Simulation summary

Formula & Symmetry & Case & experiment & Theory & Result \\
\hline
YIn3N4 & Cm, #8 & - & - & DFT (r2SCAN) & formation energy -0.48 eV per atom \\
SrAu2O4 & I41/a, #88 & - & - & DFT (r2SCAN) & lattice thermal conductivity along a at 300 K by the Boltzmann equation in r2SCAN 13.68 W/(m K); lattice thermal conductivity along b at 300 K by the Boltzmann equation in r2SCAN 13.68 W/(m K); lattice thermal conductivity along c at 300 K by the Boltzmann equation in r2SCAN 16.84 W/(m K); free path beyond which half of the heat is carried at 300 K by the Boltzmann equation in r2SCAN 82.2 nm; mean lattice thermal conductivity with one isotope of each element at 300 K by the Boltzmann equation in r2SCAN 14.76 W/(m K); share of the heat-carrying phonons' scattering that is by four-phonon collisions at 300 K by the Boltzmann equation in r2SCAN 4.9 % \\
Ta5Al3C & P63/mcm, #193 & (21-30) face & - & DFT (r2SCAN) & work function 4.57 eV \\
CdCN2 & R-3m, #166 & - & - & DFT (r2SCAN) & shear modulus 24 GPa; Young's modulus 65 GPa \\
fergusonite YNbO4 & C2/c, #15 & - & volume = 12.22 Å³/atom (diffraction) & DFT (r2SCAN) & volume 12.3 Å³ per atom \\
Zn2Cr5(PO4)6 & P-1, #2 & - & - & r2SCAN+rVV10 & net magnetic moment 0.00 μB per atom \\
CoSnF6 & R-3 & - & - & DFT (r2SCAN) & density 4.54 g/cm³; energy above competing phases -71 meV/atom; cohesive energy 4.21 eV/atom \\
15R-ZnS & - & - & ZnS (F-43m): shear modulus = 30.9 GPa (isotropic average of measured elastic constants); ZnS (zincblende, F-43m): Young's modulus = 75 GPa & r2SCAN+rVV10 & shear modulus 35 GPa; Young's modulus 92 GPa \\
Cu2BeSnTe4 & I-4, #82 & - & - & DFT (r2SCAN) & volume 27.1 Å³ per atom \\
Ti4SiC2 & Cmcm, #63 & - & - & DFT (r2SCAN) & resistivity at 300 K of a square wire 8 nm wide in r2SCAN, with any correction for spin-orbit coupling 26.3 μΩ cm; Drude lifetime of the electrons at 300 K in r2SCAN, with any correction for spin-orbit coupling 14.8 fs; phonon-limited resistivity at 77 K by Ziman's formula in r2SCAN, with any correction for spin-orbit coupling 2.13 μΩ cm; plasma energy in r2SCAN 3.29 eV; rise of the phonon-limited resistivity with temperature at 300 K in r2SCAN, with any correction for spin-orbit coupling 0.451 % per K; ratio of the highest to the lowest resistivity by direction in r2SCAN, with any correction for spin-orbit coupling 2.41 \\
V8Sn & R-3, #148 & (22-43) face & - & DFT-PBEsol & work function 3.86 eV \\
LaCu3Cr4O12 & Im-3, #204 & - & - & r2SCANh & net magnetic moment 0.00 μB per atom \\
CdZn4S5 & R3m & - & - & r2SCAN+rVV10 & net magnetic moment 0.00 μB per atom \\
ZnTe & F-43m & - & band gap = 2.26 eV (cubic, 300 K) & DD-r2SCANH with spin-orbit coupling & calculated band gap 2.20 eV \\
Cd3SbI2Cl & Pm, #6 & - & - & r2SCAN+rVV10 & volume 35.7 Å³ per atom \\
Ag5Al3 & Amm2 & - & - & DFT (r2SCAN) & mean ε2 of the transitions between bands from 800 to 2500 nm 28.2; mean absorption of a small sphere in water from 700 to 1350 nm 5.2 μm² per μm³; mean absorption of a small sphere in water from 400 to 700 nm 13.2 μm² per μm³ \\